At the PW91 level, CoFe3 (space group #123) shows a net magnetization of 2.33 Bohr magnetons per atom. Experimentally, Fe0.75Co0.25 (alloy, Im-3m) has a saturation moment per atom of 2.45 μB (magnetization).
At the DFT-PBE level, a D03-ordered Fe3Al(110) slab (4.1 Å film) shows a net magnetization of 1.73 Bohr magnetons per atom.
At the DFT-PBEsol level, a CoNi2Cu2(110) slab (space group #139) (6.9 Å film) shows a net magnetization of 0.57 Bohr magnetons per atom.
According to DFT-PBE, MnCrGe2 (space group #225) has a net magnetization of 0.71 Bohr magnetons per atom.
According to DFT-PBEsol, a (10-10)-oriented film of Pd (about 9 Å thick, with Co for the outermost Pd) has a net magnetization of 1.13 Bohr magnetons per atom.
At the AM05 level, Fe3NiSbAs7 (space group #6) shows a net magnetization of 0.07 Bohr magnetons per atom.
At the DFT-PBEsol level, Fe4Co (space group #139) shows a net magnetization of 2.33 Bohr magnetons per atom.
At the DFT-r2SCAN level, CoPtAgAl (space group F-43m) (remark: doubtful) shows a net magnetization of 0.41 Bohr magnetons per atom.
At the DFT-PBE level, the (110) surface of B2 CoTi (space group Pm-3m) (4.2 Å film) shows a net magnetization of 0.00 Bohr magnetons per atom.
At the DFT-PBE level, a Fe3CoNi2(010) slab (space group #12) (5.4 Å film) shows a net magnetization of 1.93 Bohr magnetons per atom.
At the BLYP level, the (010) surface of Na2MnCl4 (space group Pbam) (11.8 Å film) shows a net magnetization of 0.71 Bohr magnetons per atom.
At the DFT-PBEsol level, the (100) surface of Co4Pt2Ni (space group C2/m) (8.5 Å film) shows a net magnetization of 1.24 Bohr magnetons per atom.